[G0W0 from r2SCAN] o-B12C2Mg: theoretical G₀W₀ quasiparticle band gap = 3.18 eV
[r2SCAN] C8CrN32Si15 (P1) (remark: the magnetic order is undecided): largest local moment = 1.53 μB, saturation magnetization = 0.03 T, E(lowest non-FM order) − E(FM) = 0.0 meV per magnetic atom
[r2SCAN] rhombohedral Fe7Th2 (R-3m): K0 = 115 GPa
[r2SCAN+U] NiCoO3 (P-1): largest local moment = 1.61 μB, saturation magnetization = 0.00 T, E(lowest non-FM order) − E(FM) = -19 meV per magnetic atom
[r2SCAN+rVV10] Al2Au6In (I4/mmm), (114) facet: vacuum work function = 4.74 eV
[r2SCAN+rVV10] GaGe2Sb (I-42d): K0 = 60 GPa
[r2SCAN] GaN27Sc18Y8 (P3m1), (11-20) facet: surface energy σ = 2.48 J/m2
[vdW-DF-cx] BiScTe3 (R3m): area-normalized exfoliation energy = 27.0 meV/Å²
[r2SCAN+rVV10] AuIK2 (I4_1/amd): K0 = 14 GPa
[r2SCAN] Ba17Cr12RhS36 (P1), (10-1) facet: surface energy σ = 0.63 J/m2
[r2SCAN] double perovskite CaO6Sr2U: volume per atom = 15.2 Å^3/atom
[r2SCANh] kesterite Ag2Se4SiZn: volume per atom = 24.1 Å^3/atom
[r2SCAN] Y15IrSi16 (Cmm2): magnetic moment = 0.00 μ_B/atom
[a hydrogen-like model (on r2SCAN's band mass)] In4O12Sn3 (P-1), B interstitial (B_i) (remark: a hydrogen-like estimate): donor ionization energy = 0.01 eV, min(ET − EV, EC − ET) for the deepest defect level = 0.09 eV
[evGW0] Mg2S3Zn (Cc): theoretical VBM–CBM gap = 5.10 eV
[r2SCAN] C48Cr47Mn (P-62m): ρ_calc = 6.51 g/cm3, formation energy with respect to competing phases = 91 meV atom⁻¹, crystal binding energy relative to isolated atoms = 5.46 eV atom⁻¹, electronic density of states at the Fermi level N(EF) = 0.29 per eV per atom
[HSE06] CdS5Zn4 (I-4): theoretical direct gap Eg^dir = 3.04 eV, theoretical band gap including spin-orbit coupling = 3.01 eV; vs observed: CdS5Zn4 (alloy, F-43m): band gap = 3.25 eV (film, 190 nm, optical absorption)
[r2SCAN] CuSc3 (Pnma): ρ_calc = 3.94 g/cm3, formation energy with respect to competing phases = 20 meV atom⁻¹, crystal binding energy relative to isolated atoms = 4.13 eV atom⁻¹, electronic density of states at the Fermi level N(EF) = 0.38 per eV per atom
[r2SCAN] calcium scandate (Pnma), (001) facet (remark: on (001), next to Ca and O): activation energy for H2 dissociation from the gas phase (this run's DFT functional) = 0.25 eV, activation energy for H2* dissociation (this run's DFT functional) = 0.41 eV, H2 dissociation TS energy (functional used in this trial) = 0.25 eV
[r2SCAN] As4Ca3Pd2Zn2 (P-3m1): formation enthalpy = -0.94 eV atom⁻¹
[r2SCAN] Fe5Ni3 (P4/mmm), (100) surface: surface energy σ = 2.40 J/m2
[r2SCAN] Ca5Zn3 (I4/mcm), (001) facet: surface energy σ = 0.61 J/m2
[r2SCAN] Si3Ti2 (Fmmm), (111) facet: vacuum work function = 4.28 eV
[r2SCAN+rVV10] CdLi2Se4Si (I-4): formation enthalpy = -0.95 eV atom⁻¹